Measurements on unstrained ZrTiO4 (alloy, Pbcn) find a band gap of 3.65 eV (diffuse reflectance at room temperature).
Q: What does LDA give for monoclinic ZrTiO4 (zirconium titanate) (C2) (using the ZrSnO4 cell parameters)?
A: The calculated band gap is 3.56 eV.

Task: estimate the HSE06@PBE result for orthorhombic Na2GeO3 (sodium metagermanate) (Cmc21) ((001) in-plane biaxial strain of +3%).
Answer: calculated band gap 4.78 eV

Q: What does GW (G0W0@PBE) give for trigonal HfSnS2Se2 (P3m1) (+3% biaxial strain parallel to (0001), zero out-of-plane strain)?
A: The calculated band gap is 1.30 eV.

Q: What does HSE06@PBE give for β-Ge3N4 (P63/m)?
A: The calculated band gap is 3.64 eV.

Q: What does TASK give for tetragonal Ba3O2S (I4/mmm)?
A: The calculated band gap is 3.00 eV.

Task: estimate the PBEsol result for hexagonal HfMoN2 (P-6m2) (-0.8% strain applied along the [1-100] axis).
Answer: calculated band gap 0.00 eV

Experimentally, GaAlO3 (alloy, R-3c) has a band gap of 6.45 eV (film, XPS energy-loss onset).
Q: What does PBE0@PBE give for GaAlO3 (Cm) (+4.5% uniaxial strain along [100])?
A: The calculated band gap is 5.39 eV.

In experiments on unstrained KF (rocksalt, Fm-3m), the band gap is 10.7 eV.
Task: estimate the r²SCAN result for cubic KF (potassium fluoride) (Fm-3m) (+0.5% strain applied along the [111] axis).
Answer: calculated band gap 6.90 eV

Measurements on HfSiO4 (amorphous) at ambient pressure find a band gap of 6.0 eV.
Task: estimate the GW (G0W0@PBE) result for tetragonal HfSiO4 (hafnium(IV) silicate) (P-4m2) (at 20 GPa).
Answer: calculated band gap 3.88 eV

Task: estimate the PBE result for CdZn5O6 (Cm).
Answer: calculated band gap 0.43 eV

Q: What does HSE06@PBE give for hexagonal Ga2SeS (P-6m2) (+2% strain applied along the [1-100] axis)?
A: The calculated band gap is 1.61 eV.

Q: What does r²SCAN give for rhombohedral Hf2Si3C3Sn2 (R3m)?
A: The calculated band gap is 0.00 eV.

Measurements on CaTiO3 (orthorhombic perovskite, Pnma) find a band gap of 3.5 eV.
Task: estimate the PBEsol result for CaTiO3 (P4mm).
Answer: calculated band gap 2.23 eV

Task: estimate the r²SCAN result for tetragonal RhPtAl2 (P4/mmm) (using the RhNiAl2 cell parameters).
Answer: calculated band gap 0.00 eV

Q: What does rSCAN give for fluorite-type PtSn2?
A: The calculated band gap is 0.00 eV.

Experimentally, MgZnO2 (alloy, P63mc) has a band gap of 4.5 eV (film).
Task: estimate the GW (G0W0@PBE) result for tetragonal MgZnO2 (P4/mmm) (-3% strain applied along the [100] axis).
Answer: calculated band gap 3.48 eV

Q: What does LDA give for orthorhombic GeSi7 (Amm2)?
A: The calculated band gap is 0.40 eV.

Q: What does HSE06 give for Ba2TiFeO6 (P4/mmm) (on the lattice of Sr2TiFeO6)?
A: The calculated band gap is 0.00 eV.

Task: estimate the PBE result for rhombohedral Li2NbBiO6 (R3).
Answer: calculated band gap 1.12 eV

Task: estimate the PBE+U result for rhombohedral VO (vanadium(II) oxide) (R-3m) (-0.5% strain applied along the [0001] axis).
Answer: calculated band gap 1.90 eV

Q: What does LAK give for monoclinic CrFeB8 (P2/m) ((001) in-plane biaxial strain of -2.4%)?
A: The calculated band gap is 0.00 eV.

Task: estimate the PBE0 result for rhombohedral Sr3Bi2O8 (R-3m).
Answer: calculated band gap 3.40 eV

Q: What does PBE give for rhombohedral RhPt (R-3m) ((10-10) in-plane biaxial strain of -4.5%)?
A: The calculated band gap is 0.00 eV.

Task: estimate the PBEsol result for Ti2PdNiSi4 (Pm) (+4.5% shear strain between [010] and [001]).
Answer: calculated band gap 0.00 eV

Q: What does HSE06 give for Rb2Pd3Se4 (Fddd) (+1% uniaxial strain along [010])?
A: The calculated band gap is 1.70 eV.

Q: What does HSE03 give for monoclinic GeHf3O8 (C2/m)?
A: The calculated band gap is 3.68 eV.

Q: What does PBEsol give for orthorhombic PbRuO3Te (Amm2)?
A: The calculated band gap is 0.00 eV.

Q: What does PBE give for tetragonal AgCoO2 (silver cobaltite) (P4/mmm) (at 4 GPa) (remark: not the ground state)?
A: The calculated band gap is 0.00 eV.

Task: estimate the r²SCANh result for trigonal InGaPSb (P3m1).
Answer: calculated band gap 0.78 eV

Q: What does r²SCAN give for monoclinic TaW2Mo2 (C2/m) ((001) in-plane biaxial strain of -0.8%)?
A: The calculated band gap is 0.00 eV.

Q: What does revTPSS give for monoclinic Al2AsN (Cm) ((010) in-plane biaxial strain of +1%)?
A: The calculated band gap is 0.00 eV.

Q: What does revTPSS give for orthorhombic Ti2SiGe3 (C2221)?
A: The calculated band gap is 0.00 eV.